Simulation summary

MS1 predicts that hexagonal CaHgGe (calcium mercury germanide) in P6₃/mmc has a near-Fermi-level density of states (DOS, window half-width ≈ 0.2 eV) of 0.166 states/eV per atom.
DFT-LDA predicts that MnNbCo4 in F-43m has a near-Fermi-level density of states (DOS, window half-width ≈ 0.2 eV) of 1.204 states/eV per atom, a spin polarisation near the Fermi level of -45.80 % and a maximum local spin moment of 3.125 μ_B.
DFT (PBEsol) predicts that L10 CoPt (biaxial ε∥ = +3%, (001) plane) has a near-Fermi-level density of states (DOS, window half-width ≈ 0.2 eV) of 1.264 states/eV per atom, an average Fermi velocity of 3.537 10⁵ m/s, a spin polarisation near the Fermi level of -67.46 %, a maximum local spin moment of 1.883 μ_B, an orbital contribution to the magnetic moment of the most magnetic element of 0.092 μ_B and a strain energy of 24.52 meV per atom. Experimentally, CoPt (P4/mmm) has an ordered moment of 1.7 μB (for Co, on a powder).
DFT (PBEsol) predicts that tetragonal intermetallic PdNiAu₆ in I4/mmm has a near-Fermi-level density of states (DOS, window half-width ≈ 0.2 eV) of 0.500 states/eV per atom.
r2SCAN meta-GGA predicts that orthorhombic Sc₄O (scandium oxide) in Cmce (+3.6% [001]/[010] shear strain) has a near-Fermi-level density of states (DOS, window half-width ≈ 0.2 eV) of 1.565 states/eV per atom, a strain energy of 2.759 meV per atom and a shear stress component of 1.331 GPa.
AM05 predicts that HfZr5GaSb2 in Amm2 (-3% biaxial strain in the (001) plane) has a near-Fermi-level density of states (DOS, window half-width ≈ 0.2 eV) of 0.349 states/eV per atom.
MS1 predicts that cubic intermetallic Cu₇In in Fm3̄m has a near-Fermi-level density of states (DOS, window half-width ≈ 0.2 eV) of 0.239 states/eV per atom.
r2SCAN meta-GGA predicts that tetragonal Gd₂CuO₄ (gadolinium copper oxide) in I4/mmm (uniaxial [100] strain of -0.8%) has a near-Fermi-level density of states (DOS, window half-width ≈ 0.2 eV) of 0.098 states/eV per atom, a spin polarisation near the Fermi level of 8.07 % and a maximum local spin moment of 6.746 μ_B.
DFT (PBEsol) gives tetragonal FePd₆Sb (iron palladium antimonide) in P4/mmm (biaxial ε∥ = +1.5%, (001) plane) a near-Fermi-level density of states (DOS, window half-width ≈ 0.2 eV) of 0.664 states/eV per atom, a spin polarisation near the Fermi level of -38.78 %, a maximum local spin moment of 3.441 μ_B, a strain energy of 3.900 meV per atom and a ⟨σ∥⟩ (tension positive) of 2.726 GPa.
OFR2 gives HfPt2Se3Te3 in P3m1 a near-Fermi-level density of states (DOS, window half-width ≈ 0.2 eV) of 0.257 states/eV per atom.
BEEF-vdW gives trigonal intermetallic Fe₃Co₂ in P3̄m1 (biaxial ε∥ = -1.5%, (0001) plane) a near-Fermi-level density of states (DOS, window half-width ≈ 0.2 eV) of 0.626 states/eV per atom, a spin polarisation near the Fermi level of -58.48 % and a maximum local spin moment of 2.731 μ_B.
WC gives tetragonal intermetallic Ta₅Rh₄Co in P4/mmm a near-Fermi-level density of states (DOS, window half-width ≈ 0.2 eV) of 0.805 states/eV per atom.
DFT (PBEsol) predicts that WC-type NbN in P-6m2 (+1.5% shear strain between [11-20] and [1-100]) has a near-Fermi-level density of states (DOS, window half-width ≈ 0.2 eV) of 0.123 states/eV per atom, a strain energy of 1.446 meV per atom and a shear stress component of 2.942 GPa.
DFT (PBEsol) predicts that tetragonal intermetallic Ta₈Hg in I4/mmm (uniaxial [110] strain of +1.6%) has a near-Fermi-level density of states (DOS, window half-width ≈ 0.2 eV) of 0.841 states/eV per atom, a strain energy of 2.820 meV per atom and a uniaxial normal stress (compression negative) of 3.234 GPa.
mBEEF predicts that MnFe3C4 in Pmm2 (on the lattice of MnFe3B4) (remark: doubtful: a control may not isolate what it is meant to, or may not be quite as described) has a near-Fermi-level density of states (DOS, window half-width ≈ 0.2 eV) of 0.427 states/eV per atom, a spin polarisation near the Fermi level of 6.38 % and a maximum local spin moment of 2.571 μ_B.
r2SCAN meta-GGA gives trigonal Nb₂C (niobium carbide) in P3̄m1 (+2.4% [11̄00]/[112̄0] shear strain) a near-Fermi-level density of states (DOS, window half-width ≈ 0.2 eV) of 0.331 states/eV per atom, an average Fermi velocity of 3.328 10⁵ m/s, a strain energy of 3.548 meV per atom and a shear stress component of 3.303 GPa.
r2SCAN+rVV10 gives orthorhombic Sn₂SeTe in Pmn2₁ (in the unit cell of Ge₂SeTe) a near-Fermi-level density of states (DOS, window half-width ≈ 0.2 eV) of 0.050 states/eV per atom.
HISS gives Pd4Cu3Sn2 in C2/m (+1% biaxial strain in the (100) plane) a near-Fermi-level density of states (DOS, window half-width ≈ 0.2 eV) of 0.207 states/eV per atom, a strain energy of 2.203 meV per atom and a ⟨σ∥⟩ (tension positive) of 2.322 GPa.
HISS predicts that NiAg6 in I4/mmm has a near-Fermi-level density of states (DOS, window half-width ≈ 0.2 eV) of 0.232 states/eV per atom.
AM05 predicts that tetragonal intermetallic V₃Ru₂ in P4/mmm has a near-Fermi-level density of states (DOS, window half-width ≈ 0.2 eV) of 1.121 states/eV per atom.
DFT (PBEsol) predicts that tetragonal intermetallic Ir₈Ga in I4/mmm has a near-Fermi-level density of states (DOS, window half-width ≈ 0.2 eV) of 1.086 states/eV per atom.
r2SCAN meta-GGA predicts that hexagonal intermetallic CrMoPt₆ in P6̄m2 (remark: doubtful: two programs disagree under PBEsol) has a near-Fermi-level density of states (DOS, window half-width ≈ 0.2 eV) of 1.060 states/eV per atom.
DFT (PBEsol) predicts that hexagonal YbPdAs (ytterbium palladium arsenide) in P6̄2m (under 4 GPa) (remark: doubtful: the pseudopotential, basis or grid may have caused an error) has a near-Fermi-level density of states (DOS, window half-width ≈ 0.2 eV) of 0.474 states/eV per atom.
DFT (PBEsol) gives trigonal intermetallic TiMoCo in P3m1 a near-Fermi-level density of states (DOS, window half-width ≈ 0.2 eV) of 1.270 states/eV per atom, an average Fermi velocity of 2.311 10⁵ m/s, a spin polarisation near the Fermi level of -8.99 % and a maximum local spin moment of 0.505 μ_B.
r2SCAN+D3(BJ) gives rhombohedral SbS₂H in R3m a near-Fermi-level density of states (DOS, window half-width ≈ 0.2 eV) of 0.622 states/eV per atom and an average Fermi velocity of 4.390 10⁵ m/s.
DFT-LDA predicts that hexagonal W₂N₃ (uniaxial [0001] strain of +1.2%) has a near-Fermi-level density of states (DOS, window half-width ≈ 0.2 eV) of 0.425 states/eV per atom.
HSE06 hybrid DFT gives Sc2C in P-3m1 (at 4 GPa) a near-Fermi-level density of states (DOS, window half-width ≈ 0.2 eV) of 0.489 states/eV per atom and an average Fermi velocity of 2.713 10⁵ m/s.
PBEsol+SOC predicts that tetragonal NpCuPO in P4/nmm (uniaxial [001] strain of +2.4%) has a near-Fermi-level density of states (DOS, window half-width ≈ 0.2 eV) of 1.255 states/eV per atom, a maximum local spin moment of 2.788 μ_B and a largest absolute orbital contribution to an atom's magnetic moment of 2.333 μ_B.
TPSS gives Sc4IrCo in P4/mmm (remark: doubtful) a near-Fermi-level density of states (DOS, window half-width ≈ 0.2 eV) of 0.773 states/eV per atom.
DFT (PBEsol) gives AgTl5 in P4/mmm a near-Fermi-level density of states (DOS, window half-width ≈ 0.2 eV) of 0.498 states/eV per atom, a G_Hill of 5.20 GPa, an E_Hill of 14.96 GPa, a C11 of 45.63 GPa, a C12 of 36.07 GPa and a C13 of 38.32 GPa.
DFT-LDA predicts that cubic intermetallic TaRhCoCu in F4̄3m has a near-Fermi-level density of states (DOS, window half-width ≈ 0.2 eV) of 0.295 states/eV per atom and an average Fermi velocity of 4.259 10⁵ m/s.
r2SCAN+rVV10 predicts that Pt7Ag in Fm-3m has a near-Fermi-level density of states (DOS, window half-width ≈ 0.2 eV) of 1.267 states/eV per atom.